DFT results

compound & symmetry & system & method & mean atomic volume [A^3/atom] & observed \\
\hline
beta-zirconium nitride chloride & - & at 1.5 GPa & PET-OMat-S+D3(BJ) (machine-learned potential) & 17 & ZrNCl (R-3m) at ambient pressure: volume 17.29 Å³/atom (diffraction) \\
niobium phosphide & P6̄m2 & - & DFT (r2SCAN) & 16 & - \\
GeSiO4 & Cmmm & - & SevenNet-l3i5 (machine-learned potential) & 9 & - \\
InGaN2 & R-3m & -3% biaxial strain in the (0001) plane & PET-OMat-S (machine-learned potential) & 11 & - \\
Hg₄SeS₃ & P4̄3m & - & Stillinger-Weber (force field) & 26 & - \\
B3 aluminum phosphide & - & (110) plane strained biaxially by -1.6% & WC & 20 & - \\
AlIn3Sb4 & P-43m & - & DFT-PBE & 35 & - \\
GaIn₂N₃ & I4/mmm & - & PET-OMAD-S (machine-learned potential) & 12 & - \\
wurtzite zinc oxide & - & -1% strain applied along the [0001] axis & DFT-PBEsol & 12 & unstrained ZnO (P63mc): volume 11.90 Å³/atom (293 K, diffraction) \\
rocksalt lithium iodide & - & - & DFT (LDA) & 24 & volume 27.00 Å³/atom (diffraction) \\
RhO2 & P42/mnm & - & DFT (r2SCAN) & 10 & - \\
zincblende cadmium sulphide & - & (110) plane strained biaxially by +2.25% & MACE-MPA-0 (machine-learned potential) & 27 & unstrained CdS (F-43m): volume 24.81 Å³/atom (diffraction) \\
Rh₂Sr & Fd3̄m & - & DFT-PBEsol & 18 & - \\
Pd & Fm-3m & +2.4% uniaxial strain along [001] & DFT (LDA) & 14 & unstrained Pd (Fm-3m): volume 14.71 Å³/atom (diffraction) \\
germanium-I & - & - & DFT-PBEsol & 23 & volume 22.64 Å³/atom (298 K, diffraction) \\
orthorhombic thallium(I) iodide & - & - & PET-OMAD-S (machine-learned potential) & 37 & volume 38.86 Å³/atom (diffraction) \\
lithium niobite & P6₃/mmc & at 16 GPa & PET-MAD-S 1.6 (machine-learned potential) & 9 & LiNbO2 (P63/mmc) at ambient pressure: volume 9.66 Å³/atom (diffraction) \\
TaWN & P3m1 & - & DFT-PBE & 13 & - \\
HgCdSeTe & R3m & - & DFT-PBE & 33 & - \\
TaRuN & P4/nmm & - & PET-OMAD-S (machine-learned potential) & 12 & - \\
MoVN₂ & Imm2 & - & PET-OMat-S (machine-learned potential) & 9 & - \\
PdLi & P6̄m2 & - & PET-OMat-S (machine-learned potential) & 14 & volume 13.76 Å³/atom (diffraction) \\
antifluorite potassium sulphide & - & - & PET-OMat-S (machine-learned potential) & 35 & volume 33.65 Å³/atom (diffraction) \\
CdO & Fm-3m & at 8 GPa & DFT-PBE & 13 & CdO (Fm-3m) at ambient pressure: volume 12.95 Å³/atom (diffraction) \\
Zn4Te3S & P-43m & - & WC & 26 & - \\
LiBr & F-43m & - & MACE-MPA-0 (machine-learned potential) & 26 & LiBr (Fm-3m): volume 20.81 Å³/atom (diffraction) \\
B2 TiOs & Pm-3m & - & TPSS & 15 & volume 14.61 Å³/atom (diffraction) \\
CsCl-type AgMg & - & - & optB86b-vdW & 18 & volume 18.16 Å³/atom (diffraction) \\
calcium cyanamide & R3̄m & - & PET-OMat-S (machine-learned potential) & 15 & volume 14.54 Å³/atom (diffraction) \\
potassium hexachlorotungstate(IV) & Fm3̄m & - & DFT (LDA) & 22 & - \\
Ru₂NbTa & P4/mmm & - & DFT-PBEsol & 16 & - \\
GaBP₂ & P3m1 & - & DFT (r2SCAN) & 16 & - \\